Crystal  Symmetry  System  Theory  Remark  Result  expt.
BN (boron nitride)  No. 42  +1.5% [100]/[010] shear strain  rev-vdW-DF2  -  reciprocal of the direction-averaged inverse hole effective mass 0.927 m0; energy relative to the unstrained structure 0.073 meV atom⁻¹; shear stress σ_s 0.172 GPa  -
CuCNS  No. 186  -  SCAN+rVV10  -  median energy of optical transitions 5.504 eV  -
SnZn2GeO6  No. 146  -  GW (G₀W₀@PBE)  -  theoretical lowest direct bandgap 3.154 eV  -
Ga5AlCu2Gd2  No. 38  -  HSE  doubtful: it includes the strain energy of another functional's geometry  enthalpy of formation -0.50 eV atom⁻¹  -
Nb2CSe2  No. 166  C2/m starting geometry  rVV10  -  DOS near E_F (about ±0.2 eV) 0.234 states/eV per atom; relative energy E_rel (reference: P-3m1 structure) 2.83 meV atom⁻¹  -
MnY2S4  No. 227  -  rSCAN  -  net magnetic moment μ 0.71 μB/atom  -
Sc3CoGa  P63/mmc  -  MACE-MPA-0 (machine-learned potential)  without LO-TO splitting  highest-frequency Γ mode without LO–TO splitting 288 cm^-1  -
PbInTi4N2  No. 187  -2.4% (0001) biaxial strain  MACE-MPA-0 (machine-learned potential)  -  volume 14.5 Å³/atom  -
MgGa2O4  Pnma  +3.38% shear strain between [100] and [010]  GLLB-SC  -  theoretical lowest direct bandgap 5.567 eV  -
Sn7Si2C3  No. 156  at 4 gigapascals  HSE  -  DOS near E_F (about ±0.4 eV) 0.312 states/eV per atom  -
Pt6MnCr  No. 123  -  rMS-RPBEl  -  net magnetic moment μ 0.87 μB/atom  -
Al7N2P5  I-4m2  -  HSE  -  theoretical electronic band gap 1.77 eV  -
Au2AgK2FrSb2  No. 12  -  HSE  -  strong-absorption onset (α = 10 μm⁻¹) 2.203 eV; optical reflectivity at a wavelength of 589 nm 32.62 %; 589 nm refractive index 3.638; extinction coefficient at 589 nm 0.294; 193 nm refractive index 1.153; extinction coefficient at 193 nm 1.208  -
Al3B3N3SbP2  No. 157  +1.5% (0001) biaxial strain  evGW0@PBEsol  -  theoretical electronic band gap 1.35 eV  -
C17H13F3O5S  No. 2  at 0.5 gigapascals  rVV10  without LO-TO splitting  highest-frequency Γ mode without LO–TO splitting 3158 cm^-1  -
Ga5AsSb4  I-4  +1.5% biaxial strain in the (110) plane  MACE-MPA-0 (machine-learned potential)  -  energy relative to the unstrained structure 3.317 meV atom⁻¹; average in-plane normal stress (+ tensile, − compressive) 1.227 GPa  -
Cu5NiPt4  No. 123  -  EAM (force field)  doubtful: it relaxed to a cell whose proportions differ from the given one's by over 8%  volume 12.5 Å³/atom  -
MnTiF6 (manganese hexafluorotitanate)  No. 2  -3% (010) biaxial strain  GGA-PBEsol  doubtful  reciprocal of the direction-averaged inverse hole effective mass 1.697 m0; energy relative to the unstrained structure 3.745 meV atom⁻¹; average in-plane normal stress (+ tensile, − compressive) -1.510 GPa  -
Al4PtCo2  No. 44  -  HSE03  -  volume 13.2 Å³/atom  -
GaZnNiRh  No. 216  -  SCAN  -  DOS near E_F (about ±0.2 eV) 0.469 states/eV per atom; Fermi velocity averaged over the Fermi surface 4.719 10⁵ m/s  -
ScBiSe3  P-1  -  GGA-PBEsol  -  electron effective mass 0.92 m0  -
ZrNb2ReS8  P3m1  +2.25% shear strain between [1-100] and [11-20]  rev-vdW-DF2  -  DOS near E_F (about ±0.4 eV) 0.598 states/eV per atom; energy relative to the unstrained structure 0.798 meV atom⁻¹; shear stress σ_s 0.714 GPa  -
BaPb5ZrO8  Immm  -  r²SCAN  -  volume 18.5 Å³/atom  -
Al2WTi2  No. 12  +2.4% (001) biaxial strain  optB88-vdW  -  DOS near E_F (about ±0.2 eV) 0.809 states/eV per atom  -
AgPt5Si  No. 123  -  optB88-vdW  -  enthalpy of formation -0.23 eV atom⁻¹  -
PtSc6S2  No. 189  -  SCAN+rVV10  -  DOS near E_F (about ±0.2 eV) 1.066 states/eV per atom  -
PtTaSi  No. 63  -  r²SCAN  -  volume 15.3 Å³/atom  -
AgC2N3  Pnma  -1.5% biaxial strain in the (001) plane  GGA-PBEsol  -  volume 15.0 Å³/atom  unstrained AgC2N3 (Pnma): volume = 14.53 Å³/atom (diffraction)
Sn3Pt2  No. 11  (010)-plane biaxial strain: +3%, cell clamped out of plane  r2SCAN+rVV10  -  DOS near E_F (about ±0.2 eV) 0.397 states/eV per atom  -
Sn3Ca2O8  No. 12  -  GGA-PBEsol  -  incompressibility 116 GPa  -
willemite-II silicon nitride  -  (001)-plane biaxial strain: +1.5%, cell clamped out of plane  GGA-PBEsol  doubtful  reciprocal of the direction-averaged inverse hole effective mass 1.331 m0  -
InSe (indium monoselenide)  No. 12  -  r2SCANh  doubtful: the k-points may have missed a band edge, or a crossing of bands  theoretical lowest direct bandgap 2.172 eV  InSe (rhombohedral, R3m): smallest direct gap = 1.35 eV